Calculated properties

r2SCAN run on rhombohedral nickel monosulfide in R3m, rhombohedral finished: atomic volume = 15.0 Å^3/atom [measured: volume 14.02 Å³/atom (diffraction)]